Simulation summary

## Tl₂HgPdF₆ in No. 225
r2SCAN meta-GGA results
theoretical minimum vertical gap between the valence and conduction bands: 1.20 eV

## Rb₂MnCl₂F₄ in No. 139
r²SCAN+U results
theoretical minimum vertical gap between the valence and conduction bands: 2.10 eV

## TlThF₅ in No. 11
HSE06 hybrid DFT results
theoretical minimum vertical gap between the valence and conduction bands: 5.75 eV

## LiAlSiTe₄ in No. 82
HSEsol results
theoretical minimum vertical gap between the valence and conduction bands: 2.69 eV
ρ: 4.38 g/cm³
energy relative to competing phases: 15 meV per atom

## Si₃O₅F₂ in No. 40
HSE06 hybrid DFT results
theoretical minimum vertical gap between the valence and conduction bands: 7.92 eV

## YZn3N3 in P63/mmc
HSE06 hybrid DFT results
theoretical minimum vertical gap between the valence and conduction bands: 1.77 eV
ρ: 6.29 g/cm³
energy relative to competing phases: 19 meV per atom

## SrZnOS (strontium zinc oxysulfide) in No. 186
HSE06 hybrid DFT results
theoretical minimum vertical gap between the valence and conduction bands: 3.88 eV

## Li₂CoGeO₄ in No. 31
r²SCAN+U results
theoretical minimum vertical gap between the valence and conduction bands: 3.14 eV

## galena (lead sulphide) in No. 225
HSEsol results
theoretical minimum vertical gap between the valence and conduction bands: 0.60 eV
ρ: 7.76 g/cm³
energy relative to competing phases: -306 meV per atom
measured: smallest direct gap 0.41 eV (rocksalt, 300 K), density 7500 kg/m³ (cubic, 299 K)

## Ta3I6Br in I4/m
HSE06 hybrid DFT results
theoretical minimum vertical gap between the valence and conduction bands: 1.42 eV

## Tl3AgTe2 in P21/m
HSE06 hybrid DFT results
theoretical minimum vertical gap between the valence and conduction bands: 0.89 eV

## ScAlN2 in P63mc
HSE06 hybrid DFT results
theoretical minimum vertical gap between the valence and conduction bands: 4.64 eV
ρ: 3.68 g/cm³
energy relative to competing phases: 214 meV per atom

## AgInTe₂ (silver indium ditelluride) in No. 33
HSE06 hybrid DFT results
theoretical minimum vertical gap between the valence and conduction bands: 1.07 eV
measured: AgInTe2 (I-42d): smallest direct gap 1.12 eV (300 K, absorption)

## SrAcCo₂O₆ in No. 119
r2SCAN meta-GGA results
theoretical minimum vertical gap between the valence and conduction bands: 0.39 eV

## gamma-GeTe in Pnma
HSEsol results
theoretical minimum vertical gap between the valence and conduction bands: 0.49 eV
ρ: 6.36 g/cm³
energy relative to competing phases: 31 meV per atom
measured: GeTe (rhombohedral, low-temperature, R3m): density 6.29 g/cm³ (x-ray density)

## Cs₂Cu₃O₄ in No. 166
r2SCAN meta-GGA results
theoretical minimum vertical gap between the valence and conduction bands: 2.17 eV

## K₆LaSb₃ in No. 36
HSE06 hybrid DFT results
theoretical minimum vertical gap between the valence and conduction bands: 1.37 eV

## BaAu2SnTe4 in I222
HSE06 hybrid DFT results
theoretical minimum vertical gap between the valence and conduction bands: 0.37 eV

## CrNbO₄ (chromium orthoniobate) in No. 109
HSE06 hybrid DFT results
theoretical minimum vertical gap between the valence and conduction bands: 3.56 eV
measured: CrNbO4 (alloy, P42/mnm): band gap 2.39 eV (UV-vis diffuse reflectance)

## Ni4MnO5 in C2/c
r²SCAN+U results
theoretical minimum vertical gap between the valence and conduction bands: 2.78 eV

## Al₃SeS₂Cl₃ in No. 31
HSE06 hybrid DFT results
theoretical minimum vertical gap between the valence and conduction bands: 4.70 eV

## NaFe3O2N2 in Pc
r2SCAN meta-GGA results
theoretical minimum vertical gap between the valence and conduction bands: 1.06 eV

## Li₂InAlS₄ in No. 82
HSE06 hybrid DFT results
theoretical minimum vertical gap between the valence and conduction bands: 4.04 eV

## Li₇Si₂O₆(AsO₄) in No. 31
HSE06 hybrid DFT results
theoretical minimum vertical gap between the valence and conduction bands: 6.90 eV

## VI₂ (vanadium(II) iodide) in No. 62
r²SCAN+rVV10 results
theoretical minimum vertical gap between the valence and conduction bands: 1.91 eV

## HoOCl (holmium oxide chloride) in No. 129
HSE06 hybrid DFT results
remark: 4f levels left out
theoretical minimum vertical gap between the valence and conduction bands: 6.49 eV

## CrMoH2Cl4 in P4/m
r²SCAN+U results
theoretical minimum vertical gap between the valence and conduction bands: 1.53 eV

## Mn₅Cl₈ in No. 164
r²SCAN+U+rVV10 results
theoretical minimum vertical gap between the valence and conduction bands: 2.16 eV

## CsLuCdTe₃ in No. 63
HSE06 hybrid DFT results
theoretical minimum vertical gap between the valence and conduction bands: 2.30 eV

## BiMg₂AlO₆ in No. 146
r2SCAN meta-GGA results
theoretical minimum vertical gap between the valence and conduction bands: 2.21 eV

## Sc₂SnF₈ in No. 63
HSE06 hybrid DFT results
theoretical minimum vertical gap between the valence and conduction bands: 5.31 eV

## Ba2OTe in P4/nmm
HSEsol results
theoretical minimum vertical gap between the valence and conduction bands: 2.51 eV
ρ: 5.60 g/cm³
energy relative to competing phases: -50 meV per atom
measured: optical gap 3.0 eV (approximate value)